{"compound": "RuWTi4", "space_group": "P4/mmm", "method": "DFT-r2SCAN", "E_form [eV atom⁻¹]": -0.23}
{"compound": "GeSi5C2", "space_group": "Pmm2", "system": "+1.2% [100] uniaxial strain", "method": "DFT-HSE06", "strain-induced change in total energy [meV atom⁻¹]": 1.552, "uniaxial tensile stress (negative in compression) [GPa]": 2.800}
{"compound": "Mn3Pt", "space_group": "Pm-3m", "method": "SevenNet-l3i5 (machine-learned potential)", "highest zone-center phonon frequency of the computed cell [cm-1]": 204.3}
{"compound": "ZrHf3O8", "space_group": "I-42m", "method": "TASK", "calculated energy band gap [eV]": 5.70}
{"compound": "Mg4SSe2Te", "space_group": "P-4m2", "system": "+0.8% uniaxial strain along [110]", "method": "DFT-PBEsol", "atomic volume [Å³ per atom]": 26.8}
{"compound": "Ta2ZrC", "space_group": "Cmmm", "system": "-1% equibiaxial strain in (001)", "method": "DFT-r2SCAN", "remark": "without LO-TO splitting", "highest Γ-point phonon frequency [cm-1]": 737}
{"compound": "TaLaSr2O6", "space_group": "R-3", "method": "MACE-MPA-0 (machine-learned potential)", "G_Hill [GPa]": 51.82, "Hill-averaged Young's modulus [GPa]": 135.7, "single-crystal elastic constant C11 [GPa]": 211.3, "single-crystal elastic constant C12 [GPa]": 98.99, "single-crystal elastic constant C13 [GPa]": 67.04, "single-crystal elastic constant C33 [GPa]": 185.3}
{"compound": "Au2RhTa", "space_group": "P4/mmm", "method": "DFT-PBEsol", "electronic DOS in a window of about ±0.2 eV centered on the Fermi energy [states/eV per atom]": 1.169, "mean Fermi velocity ⟨vF⟩ [10⁵ m/s]": 2.628, "G_Hill [GPa]": 53.00, "Hill-averaged Young's modulus [GPa]": 147.7, "single-crystal elastic constant C11 [GPa]": 318.4, "single-crystal elastic constant C12 [GPa]": 159.4}
{"compound": "CaPdCoP2", "space_group": "F222", "method": "DFT-HSE06", "atomic volume [Å³ per atom]": 15.8}
{"compound": "Au2Y2Te", "space_group": "P-6m2", "method": "DFT (LDA)", "calculated energy band gap [eV]": 0.00}
{"compound": "SbScSe2Te", "space_group": "Cm", "method": "PBE0", "calculated energy band gap [eV]": 1.71}
{"compound": "Zn2Pt3V", "space_group": "P4/mmm", "method": "DFT-r2SCAN", "lowest optical phonon frequency at Γ (imaginary shown as negative) [cm-1]": 55.57}
{"compound": "yttrium monoaluminate (YAlO3)", "space_group": "Imma", "expt.": "YAlO3 (perovskite, Pnma): formation enthalpy -1813.4 kJ/mol (298 K)", "method": "r2SCAN+D3(BJ)-ATM", "E_form [eV atom⁻¹]": -3.67}
{"compound": "RbKGeAs2", "space_group": "Ima2", "method": "rSCAN", "remark": "doubtful: it includes the strain energy of another functional's geometry", "mixing enthalpy with respect to Ibam Rb2GeAs2 and Ibam K2GeAs2 [meV atom⁻¹]": 3.383}
{"compound": "RuYLa2Ca", "space_group": "P4/mmm", "method": "TM", "E_form [eV atom⁻¹]": -0.04}
{"compound": "Al2Ga2As3Sb", "space_group": "Cmm2", "method": "r2SCAN+SOC", "atomic volume [Å³ per atom]": 24.3}
{"compound": "RhYC2", "space_group": "Amm2", "method": "DFT (LDA)", "atomic volume [Å³ per atom]": 12.7}
{"compound": "NbLa2AsO8", "space_group": "I-4m2", "system": "+2% (100) biaxial strain, out-of-plane dimension fixed", "method": "DFT-r2SCAN", "strain-induced change in total energy [meV atom⁻¹]": 11.52, "average in-plane normal stress (+ tensile, − compressive) [GPa]": 5.541}
{"compound": "fcc aluminium", "system": "-2.4% [111] uniaxial strain", "expt.": "unstrained Al (Fm-3m): plasma energy 15.1 eV (Drude plasma energy), plasma energy 14.76 eV (Drude parameter), product of resistivity and mean free path 7.6 10⁻¹⁶ Ω m² (single crystal, by Fuchs' model, residual resistivity against thickness)", "method": "PBEsol+D3", "electronic DOS in a window of about ±0.2 eV centered on the Fermi energy [states/eV per atom]": 0.374, "mean Fermi velocity ⟨vF⟩ [10⁵ m/s]": 14.86, "directionally averaged bare plasma frequency [eV]": 12.40, "bare in-plane plasma frequency ωp,ab [eV]": 12.56, "unscreened plasma frequency along c [eV]": 12.07, "orientationally averaged ρλ figure of merit [10⁻¹⁶ Ω m²]": 5.041}
{"compound": "PtTiNb6", "space_group": "Pm-3", "method": "DFT-r2SCAN", "E_form [eV atom⁻¹]": -0.25}
{"compound": "SnLaAg", "space_group": "P4/nmm", "method": "DFT-PBEsol", "atomic volume [Å³ per atom]": 26.2}
{"compound": "HgMn2Mg3S6", "space_group": "P3m1", "method": "B3PW91", "remark": "not the ground state", "largest local magnetic moment (spin contribution) [μB]": 4.496}
{"compound": "V3Se", "space_group": "Pm-3n", "method": "HSE03", "lowest optical phonon frequency at Γ (imaginary shown as negative) [cm-1]": 156.4}
{"compound": "CdNa2Br4", "space_group": "Cmmm", "method": "PBEsol+D3(BJ)", "remark": "doubtful", "harmonic average of the effective mass of holes over crystal directions [mₑ]": 1.555}
{"compound": "In6AsP3Sb2", "space_group": "P1", "method": "DFT-PBEsol", "bulk modulus B0 [GPa]": 55}
{"compound": "Ni3C", "space_group": "R-3c", "expt.": "Ni3C (hexagonal, R-3c): formation enthalpy 36 kJ/mol, or 0.0933 eV/atom (298 K)", "method": "DFT-HSE06", "E_form [eV atom⁻¹]": 0.12}
{"compound": "CrCu3", "space_group": "Fm-3m", "method": "AM05", "remark": "not the ground state", "E_form [eV atom⁻¹]": 0.31}
{"compound": "In4GeO8", "space_group": "C2/m", "method": "DFT-PBEsol", "G_Hill [GPa]": 40.63, "Hill-averaged Young's modulus [GPa]": 102.0, "ν_VRH": 0.255, "longitudinal sound velocity vl (polycrystalline) [km/s]": 4.411, "polycrystalline transverse sound velocity [km/s]": 2.528}
{"compound": "VTaCN", "space_group": "P-3m1", "method": "DFT-HSE06", "electronic DOS in a window of about ±0.2 eV centered on the Fermi energy [states/eV per atom]": 0.436, "G_Hill [GPa]": 217.3, "Hill-averaged Young's modulus [GPa]": 532.7, "single-crystal elastic constant C11 [GPa]": 561.0, "single-crystal elastic constant C12 [GPa]": 110.4, "single-crystal elastic constant C13 [GPa]": 229.9}
{"compound": "alpha-cadmium diphosphide", "system": "under uniaxial strain of -1.5% in the [010] direction, other dimensions fixed", "expt.": "unstrained CdP2 (P43212): highest zone-centre phonon 465.7 cm⁻¹ (single crystal, infrared reflectance)", "method": "DFT-PBEsol", "remark": "without LO-TO splitting", "highest Γ-point phonon frequency [cm-1]": 465}
{"compound": "AuZr", "space_group": "P4/mmm", "method": "DFT-r2SCAN", "electronic DOS in a window of about ±0.2 eV centered on the Fermi energy [states/eV per atom]": 1.063, "mean Fermi velocity ⟨vF⟩ [10⁵ m/s]": 5.258, "directionally averaged bare plasma frequency [eV]": 6.970, "bare in-plane plasma frequency ωp,ab [eV]": 7.276, "unscreened plasma frequency along c [eV]": 6.314, "orientationally averaged ρλ figure of merit [10⁻¹⁶ Ω m²]": 6.274}
{"compound": "Ga4V2Sc", "space_group": "I4/mmm", "method": "DFT-HSE06", "atomic volume [Å³ per atom]": 15.3}